Calculated properties

potassium manganese arsenide (KMnAs) [No. 129] | LDA (VWN) (remark: not the ground state) | density of states within about 0.2 eV of the Fermi level 0.726 states/eV per atom | spin polarisation near the Fermi level -29.42 % | largest spin moment on one atom 1.792 μB; vs lab value: ordered moment 4.03 μB (powder, for Mn, 14 K, neutron diffraction)